Calculated properties

Q: What does GGA-PBEsol give for Al5As4Sb (I-4m2)?
A: The mean atomic volume is 24.1 A^3/atom.

Task: estimate the r²SCAN result for TaMo2N3 (R32).
Answer: mean atomic volume 10.4 A^3/atom

Experimentally, AlAs (F-43m) has a volume of 22.67 Å³/atom (diffraction).
Task: estimate the GFN1-xTB (tight binding) result for AlAs (I-4m2).
Answer: mean atomic volume 21.7 A^3/atom

As measured, InSb (F-43m) has a volume of 33.85 Å³/atom (diffraction).
Q: What does PET-OMat-S (machine-learned potential) give for zincblende InSb?
A: The mean atomic volume is 36.5 A^3/atom.

Q: What does PET-MAD-S 1.6 (machine-learned potential) give for LiInTe2 (I4/mcm)?
A: The mean atomic volume is 29.6 A^3/atom.

Task: estimate the Stillinger-Weber (force field) result for Hg2Zn8SeS5Te4 (R3m).
Answer: mean atomic volume 24.3 A^3/atom

Task: estimate the GGA-PBE result for Sn3Si2C4Ge (P1).
Answer: mean atomic volume 15.6 A^3/atom

Q: What does r²SCAN give for CaBi2O6 (Pmn2_1)?
A: The mean atomic volume is 14.4 A^3/atom.

When ScSb (Fm-3m) is measured, the volume is 24.87 Å³/atom (diffraction).
Task: estimate the MACE-MPA-0 (machine-learned potential) result for rock-salt ScSb (Fm-3m).
Answer: mean atomic volume 25.6 A^3/atom

As measured, TlGaTe2 (I4/mcm) has a volume of 30.48 Å³/atom (diffraction).
Q: What does CHGNet 0.3.0 (machine-learned potential) give for TlGaTe2 (I4/mcm)?
A: The mean atomic volume is 32.8 A^3/atom.

Task: estimate the DFT-LDA result for TaGa2Ag (Fmmm).
Answer: mean atomic volume 15.9 A^3/atom

Task: estimate the r²SCAN result for BaTaO3 (Pm-3m).
Answer: mean atomic volume 13.7 A^3/atom

Q: What does PET-OMat-S (machine-learned potential) give for SnGeBi2Sb2Te8 (P2)?
A: The mean atomic volume is 35.2 A^3/atom.

Q: What does GGA-PBEsol give for PtNiGeSi (Pmc2_1)?
A: The mean atomic volume is 14.0 A^3/atom.

As measured, CdCN2 (R-3m) has a volume of 13.10 Å³/atom (diffraction).
Task: estimate the PET-OMat-S (machine-learned potential) result for CdCN2 (C2/m).
Answer: mean atomic volume 13.7 A^3/atom

Q: What does GGA-PBE give for Pt4Ni2CuAgAl8 (Imm2)?
A: The mean atomic volume is 14.1 A^3/atom.